First-principles data

With r2SCAN0, we obtain for Li₂TaSbO₆ (No. 12) a calculated band gap of 6.2 eV.
Calculations on ScRh3B (Pm-3m) with GGA-PBEsol yield a volume of 14 Å³ per atom. As measured, ScRh3B (Pm-3m) has a volume of 13.56 Å³/atom (diffraction).
Calculations on YSc₆AlN₈ (No. 25) (shear strain of +1.5% between the [001] and [100] directions) with MACE-MPA-0 (machine-learned potential) yield an energy relative to the unstrained cell of 0.946 meV/atom and a shear stress of 1.744 GPa.
Calculations on AgBiO₂ (No. 166) with r2SCAN meta-GGA yield a lowest optical phonon at the zone centre (negative if imaginary) of 32.63 cm⁻¹.
With MACE-MPA-0 (machine-learned potential), we obtain for ZrW₄Ti₃Si₈ (No. 6) (remark: doubtful: it relaxed to a cell whose proportions differ from the given one's by over 8%; without LO-TO splitting) a highest zone-center phonon of 416 cm⁻¹.
Calculations on hexagonal cadmium selenide with GGA-PBEsol yield a lowest optical phonon at the zone centre (negative if imaginary) of 29.81 cm⁻¹.
Calculations on Fe₂Pt₃Pd₃ (No. 99) ((001) biaxial strain, ε = +2.4%) with GGA-PBEsol yield a magnetic moment of 1.0 μB per atom.
Calculations on LiZnPO4 (I-4) (-2% uniaxial strain along [001]) with PET-OMat-S (machine-learned potential) yield a volume of 12 Å³ per atom. As measured, unstrained LiZnPO4 (Cc) has a volume of 11.97 Å³/atom (diffraction).